Simulation summary

When a sheet of NbMo2S6 (Cm) (1 layer) is calculated with LDA (remark: doubtful: it includes the strain energy of another functional's geometry), the ΔEf is -1.17 eV atom⁻¹.
When the Cu_Mg defect in pyrite-type MgF2 (12.5% Cu-doped) is calculated with PBEsol, the unit-cell edge length a is 4.947 Å, the average distance from the dopant site to its 6 nearest neighbors is 2.038 Å and the relative change in volume per atom is 0.391 %.
When the (11-20) face of Ga5P2As3 (R3m, #160) (t_film = 4.0 Å) is calculated with PBE, the calculated minimum direct band gap is 1.855 eV. In the lab, bulk GaAs0.6P0.4 (alloy, F-43m) shows a band gap of 1.91 eV (300 K).
We ran PBEsol on the (100) face of TiNbO4 (titanium niobium oxide) (Cmmm, #65) (t_film = 9.9 Å) and found that its electronic density of states near the Fermi level (within about 0.2 eV) is 0.431 states/eV per atom.
When the (010) surface of ZnSiPAs (Cc) (11.6 Å film) is calculated with AM05, the ionization potential is 5.21 eV.
We ran optB88-vdW on Ta2NbC3 (P-62m) and found that its electronic density of states near the Fermi level (within about 0.2 eV) is 0.593 states/eV per atom.
We ran PET-OMat-S (machine-learned potential) on PbSiGeC (I212121, #24) and found that its Hill shear modulus is 37.53 GPa, its E_VRH is 95.61 GPa, its maximum zone-centre vibrational frequency of the computational cell is 706.4 cm-1, its mixing energy relative to PbSiGe2 and PbSiC2 in the P-4m2 structure is 115.8 meV/atom, its polycrystalline Poisson's ratio ν (Hill average) is 0.274 and its longitudinal sound velocity vl (polycrystalline) is 4.227 km/s.
We ran revTPSS on the (11-20) surface of Sn3Se2Te (P-3m1) (8.7 Å film) and found that its calculated electronic band gap is 0.78 eV.
When the P_Ge defect (site 1 of 3) in Pb2Si3Ge5 (I-4m2, #119) (20% P-doped) is calculated with PBEsol, the unit-cell edge length a is 4.122 Å, the lattice parameter c is 28.88 Å, the average distance from the dopant site to its 4 nearest neighbors is 2.512 Å and the relative change in volume per atom is -1.453 %.
When the (010) face of W-Mo compound WMo (Cmmm, #65) (t_film = 4.5 Å) is calculated with PBE, the average nearest-neighbour interatomic distance is 2.596 Å, the slab thickness between the outermost nuclei is 2.174 Å and the smallest interatomic separation is 2.508 Å.
We ran PBE+D3 on the (10-10) face of Cd-Al compound CdAl (R-3m, #166) (t_film = 6.0 Å) and found that its surface formation energy is 0.81 J m-2.
We ran PBEsol on the (110) face of Nb-Fe-Zn compound NbFeZn2 (P4/mmm, #123) (t_film = 5.8 Å) and found that its vacuum work function is 4.28 eV.
When a neutral Ga vacancy (site 1 of 2) in Ga5AlN6 (P31m) (36-atom cell, from the pure elements) is calculated with PBE+D3(BJ) (remark: doubtful: it includes the strain energy of another functional's geometry), the E_f is 7.49 eV.
We ran rSCAN on SnGe7 (tin germanide) (Amm2, #38) and found that its electronic density of states near the Fermi level (within about 0.4 eV) is 0.039 states/eV per atom.
When IrCuAl4 (I422) is calculated with PET-MAD-S 1.6 (machine-learned potential), the Hill shear modulus is 31.50 GPa, the E_VRH is 87.14 GPa, the C11 is 163.3 GPa, the C12 is 137.5 GPa, the C13 is 71.77 GPa and the C33 is 228.0 GPa.
When the (100) surface of LiCuS2 (Pnnm) (11.7 Å film) is calculated with PBEsol, the EA is 5.25 eV.